Calculated properties

formula & space group & system & method & bulk modulus [GPa] & experiment \\
\hline
hcp Sc & P6$_{3}$/mmc, No. 194 & - & PET-OMAD-S (machine-learned potential) & 48 & bulk modulus 57 GPa (293 K, adiabatic) \\
L12 PtCu$_{3}$ & - & at p = 4.5 GPa & PET-OMAD-S (machine-learned potential) & 195 & - \\
CrB-type CaSi & Cmcm, No. 63 & - & PET-OMAD-S (machine-learned potential) & 54 & - \\
ordered Ge$_{0.25}$Si$_{0.75}$ & P$\bar{4}$m2, No. 115 & - & PBEsol & 87 & - \\
Ca2Si & Fm-3m & - & PET-OMAD-S (machine-learned potential) & 42 & - \\
Ti & P6/mmm, No. 191 & at p = 6 GPa & PET-OMAD-S (machine-learned potential) & 131 & Ti (P6/mmm): bulk modulus 107 GPa (equation of state from high pressure-temperature diffraction) \\
ordered Ge$_{0.5}$Si$_{0.5}$C & R3m, No. 160 & (0001)-plane biaxial strain: +1.6% & PBEsol & 161 & - \\
NaCl-type YS & - & - & PET-OMAD-S (machine-learned potential) & 96 & bulk modulus 93 GPa (powder, high-pressure energy-dispersive XRD) \\
Li$_{2}$CuSb & F$\bar{4}$3m, No. 216 & - & PET-OMat-S (machine-learned potential) & 53 & - \\
omeiite (OsAs$_{2}$) & Pnnm, No. 58 & - & PBEsol & 186 & - \\
WGeTi & I4mm, No. 107 & - & PBEsol & 198 & - \\
Hf2ZrTiN4 & I4/mmm & - & PET-OMat-S (machine-learned potential) & 252 & - \\
ordered GaAs$_{0.75}$Sb$_{0.25}$ & P3m1, No. 156 & - & PBEsol & 63 & - \\
B3 BeS & - & uniaxially strained by +3% along [111] & PBEsol & 90 & unstrained BeS (F-43m): bulk modulus 105 GPa \\
ordered Sr$_{0.5}$Ca$_{0.5}$Cd$_{2}$P$_{2}$ & C2/m, No. 12 & - & PET-OMAD-S (machine-learned potential) & 56 & - \\
ordered Mg$_{0.5}$Zn$_{0.5}$Se & P3m1, No. 156 & - & PBEsol & 55 & - \\
LaIr2 & Fd-3m & - & PBEsol & 196 & - \\
NaSn & P4/mmm & - & PBEsol & 33 & - \\
LuZr$_{2}$B$_{6}$ & R$\bar{3}$m, No. 166 & - & PBEsol & 230 & - \\
NbAs & P$\bar{6}$m2, No. 187 & - & PET-OMAD-S (machine-learned potential) & 152 & NbAs (tetragonal, I41md): bulk modulus 180 GPa (high-pressure XRD) \\
WMoC & R3m & - & SevenNet-l3i5 (machine-learned potential) & 240 & - \\
Co$_{3}$OsAl$_{4}$ & Im$\bar{3}$m, No. 229 & - & LDA & 221 & - \\
ScAu & Pm$\bar{3}$m, No. 221 & - & PET-OMAD-S (machine-learned potential) & 108 & - \\
LuBi2O4Cl & P4/mmm & - & PBEsol & 81 & - \\
Ru2GeHf & P4/mmm & - & MACE-MPA-0 (machine-learned potential) & 223 & - \\
C1 Mo1 N2 Ta2 & #38 & - & PBEsol & 325 & - \\
B3 BeTe & - & uniaxially strained by +1% along [111] & PBEsol & 59 & unstrained BeTe (zinc blende (B3), F-43m): bulk modulus 66.8 GPa (powder, 300 K) \\
HfTaNb$_{2}$N$_{4}$ & P$\bar{6}$m2, No. 187 & - & r2SCAN & 322 & - \\
fcc Ca & Fm-3m & - & PBEsol & 18 & bulk modulus 17.5 GPa (298 K) \\
B4 MgSe & - & - & PBEsol & 48 & MgSe (Fm-3m): bulk modulus 62.8 GPa (powder, energy-dispersive X-ray diffraction under pressure) \\
W$_{4}$Nb & R$\bar{3}$m, No. 166 & - & r2SCAN & 289 & - \\
CaPd$_{2}$As$_{2}$ & I4/mmm, No. 139 & - & PBEsol & 101 & - \\